Simulation summary

PBEsol run on Ga2Al5P4Sb3 (R3m, no. 160) (remark: without LO-TO splitting) finished: highest zone-center phonon frequency = 433 cm-1
MGGAC run on Mg2SnGeAs4 (I-4) (remark: doubtful) finished: mean electron effective mass = 0.36 m_e
DD-r2SCANH+SOC run on β-HfMo2O8 (C2/c, no. 15), +2% biaxial strain parallel to (001), zero out-of-plane strain finished: computed smallest direct gap = 5.403 eV
r2SCAN run on Bi6WO12 (R-3, no. 148), under +1.5% shear between [1-100] and [11-20] finished: lowest optical phonon at the zone centre (negative if imaginary) = 63.00 cm⁻¹, mean electronic relative permittivity = 6.026, long-wavelength refractive index (mean over directions) = 2.455
HSE06 run on Cd2HgMgS4 (R3m) finished: computed smallest direct gap = 1.758 eV, hole mass (harmonic mean over directions) = 0.398 m_e
BEEF-vdW run on TaWRu4Rh2 (P4/mmm) finished: volume = 14.7 Å³/atom
PBEsol run on LaCuGaAl2 (Imm2, no. 44) finished: density of states within about 0.2 eV of the Fermi level = 0.275 states/eV per atom, shear modulus (Hill average) = 54.40 GPa, Young's modulus (Hill average) = 135.2 GPa, Drude plasma energy (mean over directions) = 4.307 eV, resistivity times mean free path, ρλ (mean over directions) = 19.87 10⁻¹⁶ Ω m², Poisson's ratio (Hill average) = 0.242
r2SCAN+rVV10 run on Bi4Se2S (R-3m, no. 166) finished: formation energy = -0.32 eV/atom
PBEsol run on Y3ZnAlIn (I4/mmm, no. 139) finished: volume = 23.4 Å³/atom
rVV10 run on SO3 (P2_1/c, no. 14), +2.25% (001) biaxial strain finished: computed smallest direct gap = 4.747 eV
PBEsol run on Nb3CoMo4 (P4/mmm, no. 123) finished: lowest optical phonon at the zone centre (negative if imaginary) = 64.74 cm⁻¹
LDA run on Ag2MgSnS3Se (Cm, no. 8) finished: volume = 23.5 Å³/atom
r2SCAN run on IrPtCu2Al4 (Cmm2, no. 35) finished: formation energy = -0.67 eV/atom
PBEsol run on KRbAu2 (P4/mmm) finished: lowest optical phonon at the zone centre (negative if imaginary) = 30.15 cm⁻¹
r2SCAN+rVV10 run on Co3NiSi8 (Pm-3m, no. 221), +1.5% (110) biaxial strain finished: density of states within about 0.4 eV of the Fermi level = 0.280 states/eV per atom, energy relative to the unstrained cell = 5.606 meV/atom, mean in-plane stress, positive in tension = 4.653 GPa
MACE-MPA-0 (machine-learned potential) run on Mg2Pb4S3Se3 (Cm, no. 8) finished: formation energy = -0.76 eV/atom
PET-MAD-S 1.6 (machine-learned potential) run on WMo8 (I4/mmm), +2.4% biaxial strain in the (100) plane finished: volume = 16.3 Å³/atom
r2SCAN run on Al3NPAs (P3m1), +2% uniaxial strain along [1-100] finished: energy relative to the unstrained cell = 1.584 meV/atom, uniaxial stress, positive in tension = 1.135 GPa
AM05 run on Li2CdSnSeSTe2 (Cm, no. 8) (remark: doubtful) finished: hole mass (harmonic mean over directions) = 0.725 m_e
MACE-MPA-0 (machine-learned potential) run on MgTa2O6 (C2/m) (remark: without LO-TO splitting) finished: highest zone-center phonon frequency = 847 cm-1
HSE06 run on Gd3ZrO (P-4m2, no. 115) finished: computed band gap = 0.00 eV
r2SCAN run on HfTiO4 (P2/c, no. 13) (remark: without LO-TO splitting) finished: highest zone-center phonon frequency = 826 cm-1
PBEsol run on Pb4HgTeSe4 (I4/m, no. 87) (remark: without LO-TO splitting) finished: highest zone-center phonon frequency = 129 cm-1
PET-OMat-S (machine-learned potential) run on LaTi2In3 (P4/mmm, no. 123) finished: formation energy = -0.20 eV/atom
PBEsol run on Mo4SiC2P (P-6m2) finished: formation energy = -0.24 eV/atom
PET-OMat-S (machine-learned potential) run on Sr2BeAs2 (Cmc21) finished: lowest optical phonon at the zone centre (negative if imaginary) = 63.09 cm⁻¹
LDA run on L10 ZnPt finished: volume = 13.6 Å³/atom; vs measured: volume = 14.40 Å³/atom (diffraction)
r2SCAN+SOC run on Cd2SeTe (I-42d), at 1.5 GPa finished: computed band gap = 0.94 eV
r2SCAN run on In5Ga2P7 (I-4m2, no. 119) finished: hole mass (harmonic mean over directions) = 0.188 m_e
PBEsol run on Rb2AuBr (R-3m) finished: volume = 40.5 Å³/atom
PBEsol run on W2VSi2Ge (Cmmm, no. 65) finished: density of states within about 0.2 eV of the Fermi level = 0.671 states/eV per atom, Drude plasma energy (mean over directions) = 6.467 eV, resistivity times mean free path, ρλ (mean over directions) = 7.376 10⁻¹⁶ Ω m²
LDA run on InGa3P3Sb (R3m, no. 160), -0.5% (0001) biaxial strain finished: volume = 22.8 Å³/atom